First-principles data

r²SCAN run on NbPd2 [#71], at 6 GPa finished: calculated electronic band gap = 0.00 eV
HSE run on orthorhombic tin monosulfide [#62] finished: calculated direct gap Eg,dir = 1.683 eV; vs experiment: smallest direct gap 1.39 eV (alpha-SnS, orthorhombic Pnma, single crystal, 27 K, spectroscopic ellipsometry)
PET-MAD-S 1.6 (machine-learned potential) run on RaMgBiH [#156] (remark: without LO-TO splitting) finished: top zone-centre optical mode = 1047 cm^-1
r²SCAN run on RuAl2 [I4/mmm], +2.25% uniaxial strain along [001] finished: strain averaged over the two transverse directions = -0.602 %
rVV10 run on SeOF2 (seleninyl fluoride) [#29] finished: lowest optical phonon frequency at Γ (imaginary shown as negative) = 37.06 cm^-1
r²SCAN run on Zr2Si3C4Ge [#160], at 6 GPa finished: lowest optical phonon frequency at Γ (imaginary shown as negative) = 36.34 cm^-1
r²SCAN+D3(BJ)-ATM run on In3AlNP3 [Cm], +3.6% shear strain between [001] and [010] finished: strain-induced change in total energy = 3.610 meV/atom, stress in shear = 1.528 GPa
GGA-PBEsol run on Cd2Al2O5 [#46] (remark: doubtful) finished: hole effective mass mh* harmonically averaged over directions = 2.258 m_e